Simulation summary

compound & symmetry & case & method & result & experimental value \\
\hline
zirconium silicide (Zr$_2$Si) & I4/mcm & - & DFT-r2SCAN & mean density of states in a window of roughly ±0.2 eV centred on E$_F$ 0.439 states/eV per atom; direction-averaged Drude plasma frequency 3.545 eV; ω$_p$ (basal plane) 2.808 eV; c-axis Drude plasma frequency 4.682 eV; ρ × λ (directional average) 19.38 10⁻¹⁶ Ω m²; resistivity–mean free path product in the basal plane 27.93 10⁻¹⁶ Ω m² & - \\
hcp Hf & P6$_3$/mmc & - & DFT-PBE & cell volume per atom 23 Å³ per atom & volume 22.38 Å³/atom (diffraction) \\
vanadium cobalt silicide (VCoSi) & F$\bar{4}$3m & - & PET-OMat-S (machine-learned potential) & polycrystalline longitudinal sound velocity 7.434 km/s; polycrystalline transverse sound velocity 4.079 km/s; Debye temperature from elastic constants 571.8 K & - \\
gold sulfide (Au$_2$S) & Pn$\bar{3}$m & P = 1 GPa & rSCAN & cell volume per atom 24 Å³ per atom & Au2S (Pn-3m) at ambient pressure: volume 21.09 Å³/atom (diffraction) \\